First-principles data

| Crystal | Symmetry | System | Method | Result | experimental value |
|---|---|---|---|---|---|
| copper thiogallate | Pmn21 | - | DFT-LDA | formation energy -0.38 eV per atom | - |
| L1₁-ordered PtCu | - | +2% [0001] uniaxial strain, lateral dimensions fixed | PET-OMat-S (machine-learned potential) | E_strain 4.810 meV atom⁻¹; σ (uniaxial, tension positive) 5.450 GPa | - |
| intermetallic ZrNbRe2 | C2/m | - | GGA-PBE | density of states within about 0.2 eV of the Fermi energy 0.565 states/eV per atom; average electron speed at the Fermi level 6.023 10⁵ m/s | - |
| gallium aluminum tungsten oxide GaAlWO6 | P-421m | - | PET-MAD-S 1.6 (machine-learned potential) | cell volume per atom 10.0 Å^3/atom | - |
| LaCuS2 | P21/c | -2% uniaxial strain along [010] | GGA-PBE | directional harmonic mean hole mass ⟨1/mh*⟩⁻¹ 0.517 m₀; E_strain 2.691 meV atom⁻¹; σ (uniaxial, tension positive) -2.083 GPa | - |
| CdSnO2 | - | sheet | DFT-LDA | electron affinity 3.59 eV | - |
| intermetallic TaNiGa2 | I4/mmm | - | SevenNet-l3i5 (machine-learned potential) | formation energy -0.07 eV per atom | - |
| tungsten(IV) sulfide | P63/mmc | +2.4% axial strain in the [11-20] direction | GFN1-xTB (tight binding) | directional harmonic mean hole mass ⟨1/mh*⟩⁻¹ 0.609 m₀; E_strain 5.552 meV atom⁻¹; σ (uniaxial, tension positive) 4.217 GPa | WS2 (single layer, P63/mmc): hole mass 0.39 m_e (monolayer, film, 300 K, parabolic fit of ARPES bands) |
| Mn3Nb4O13 | Cm | - | r²SCAN | magnetic moment 0.25 μB/atom | - |
| intermetallic MnFeCoNi5 | Pmmm | - | GGA-PBEsol | calculated density 9.003 g/cm3; average distance from each atom to its closest neighbor 2.446 Å; unit-cell parameter a 3.536 Å; unit-cell parameter b 4.915 Å; c 4.916 Å; mean Fe-site bond distance (CN = 12) 2.466 Å | - |
| HfZrSi4N8 | Pm | - | PET-OMAD-S (machine-learned potential) | formation energy -1.20 eV per atom | - |
| NaLiSbNbO6 | R3 | - | r²SCAN | computed band gap Eg 3.44 eV | - |
| tin silicide SnSi5 | P3m1 | - | PET-MAD-S 1.6 (machine-learned potential) | Voigt–Reuss–Hill shear modulus 44.39 GPa; VRH-averaged elastic modulus E 111.4 GPa; C11 138.8 GPa; C12 45.93 GPa; C13 38.21 GPa; C33 160.3 GPa | - |
| molybdenum(IV) oxide | - | ultrathin sheet | revPBE | computed band gap Eg 0.90 eV | - |
| intermetallic NbMo2 | P-3m1 | - | PET-OMat-S (machine-learned potential) | cell volume per atom 16.5 Å^3/atom | - |
| Ta11V2Co13 | R-3m | - | GGA-PBE | unit-cell parameter a 4.883 Å; c 51.66 Å | - |
| zinc monoxide | - | +1.5% biaxial strain parallel to (0001) | MACE-MPA-0 (machine-learned potential) | E_strain 3.603 meV atom⁻¹; mean in-plane stress σ∥ (positive = tensile) 3.039 GPa | - |
| titanium tantalum vanadium silicide TiTaVSi6 | P2 | +1% axial strain in the [010] direction | r²SCAN | unit-cell parameter a 4.655 Å; unit-cell parameter b 6.544 Å; c 4.681 Å; calculated density 6.009 g/cm3; average distance from each atom to its closest neighbor 2.532 Å; d_min(Ta–first shell) 2.603 Å | - |
| FeGaO2Br2 | - | ultrathin sheet | DFT-LDA | maximum local spin moment 3.798 Bohr magnetons | - |
| PbCd3Se2Te2 | R3m | - | GGA-PBE | unit-cell parameter a 4.274 Å; c 41.92 Å; calculated density 7.194 g/cm3; average distance from each atom to its closest neighbor 2.970 Å | - |
| indium gallium phosphide InGaP2 | Pmn21 | - | LAK | computed band gap Eg 2.00 eV | InGaP2 (phase not stated): band gap 1.86 eV (lattice-matched to GaAs; varies with ordering) |
| ScNbO4 | Cmmm | +2.25% shear strain between [001] and [100] | GGA-PBE | computed band gap Eg 2.11 eV | unstrained ScNbO4 (monoclinic wolframite-type, P2/c): band gap 4.8 eV (powder, UV-vis diffuse reflectance) |
| TiSn2S3Se3 | P3m1 | (0001) plane strained biaxially by -2.25%, remaining dimensions unchanged | PET-OMat-S+D3(BJ) (machine-learned potential) | E_strain 10.78 meV atom⁻¹; mean in-plane stress σ∥ (positive = tensile) -3.574 GPa | - |
| TaZr2C3 | I4/mmm | - | GGA-PBE | density of states within about 0.2 eV of the Fermi energy 0.235 states/eV per atom | - |